- CaTiO2Te (P3m1): PBE formation energy -2.26 eV/atom
- NiAg (P-6m2), (11-20) surface, 4.0 Å film: PBEsol work function 4.52 eV
- Sb2Se2Te (R3m), two-dimensional structure, N = 2 layers: HSE06@PBE (remark: doubtful) electron affinity 4.05 eV
- YCu2Ge2 (I4/mmm), (100) surface, 6.0 Å film: PBEsol mean distance to the nearest neighbour 2.506 Å, distance between the film's outermost nuclei 4.456 Å, shortest distance between two atoms 2.356 Å
- ordered Ga0.25Al0.75N(11-20) (P3m1), 4.7 Å thin film: PBEsol theoretical smallest direct gap 1.757 eV; vs experiment: Ga0.25Al0.75N (alloy, P63mc): band gap 5.2 eV (film, doped, 295 K, photoluminescence)
- ordered Sc0.6In0.4N, (100) slab, ~9 Å slab cut parallel to the {211} planes of the cubic parent structure: PBEsol electron affinity 3.58 eV
- Ta3N5 (Cmcm), (001) surface, 15.4 Å film: HSE06@PBE ionization energy 5.38 eV; vs experiment: Ta3N5 (orthorhombic, Cmcm): ionisation energy 6.2 eV (nanostructure, UPS)
- ordered Ga0.5Al0.5P(11-20) (R3m), 7.8 Å thin film: PBE+D3 electron affinity 4.22 eV
- KLi2PS4(100) (I-42m), 13.0 Å thin film: PET-OMat-S (machine-learned potential) surface energy 0.23 J/m2
- ordered Ge0.75Si0.25 (R-3m), B atom occupying a Si lattice site (BSi), sublattice concentration 1/8: PET-OMAD-S (machine-learned potential) substitution energy 0.64 eV
- Ni3Al4 (C2/m), (001) surface, 13.7 Å film: RPBE density of states within about 0.2 eV of the Fermi level 0.549 states/eV per atom
- zinc-blende mercury selenide(110), 17.4 Å thin film: r2SCAN mean distance to the nearest neighbour 2.611 Å, distance between the film's outermost nuclei 15.70 Å, shortest distance between two atoms 2.604 Å
- 2H-WSe2 (P63/mmc), Bi substituting for Se, 1 in 16: PBE (remark: doubtful) net spin moment of the cell 0.060 μB, largest spin moment on one atom 0.006 μB
- HgZnSeS (P3m1): PBE elastic constant C44 17.49 GPa, Poisson's ratio (Hill average) 0.334, longitudinal speed of sound in a polycrystal 3.483 km/s, transverse speed of sound in a polycrystal 1.738 km/s, elastic Debye temperature 198.3 K
- ordered Mg0.25Cd0.75, (0001) slab, thickness ≈ 10 Å, Na substituted for the outermost Mg: PBE theoretical band gap 0.00 eV
- rock-salt PbSe (Fm-3m): PBEsol bulk modulus 54 GPa; vs experiment: bulk modulus 50 GPa